Computed values

formula & space group & expt. & functional & result \\
\hline
cubic pyrochlore calcium pyrotantalate & - & - & HSEsol & calculated smallest direct gap 3.633 eV \\
Al3 Ni1 Y1 & Pnma & formation enthalpy = -299 kJ/mol (high-temperature direct synthesis calorimetry) & PBE & energy of formation -0.60 eV/atom \\